DFT results

BLYP run on defect chalcopyrite zinc indium telluride finished: V/N = 38 Å^3/atom
PBE0 run on Ir2 Nd1 in Fd-3m, No. 227 finished: V/N = 18 Å^3/atom [measured: volume 18.33 Å³/atom (diffraction)]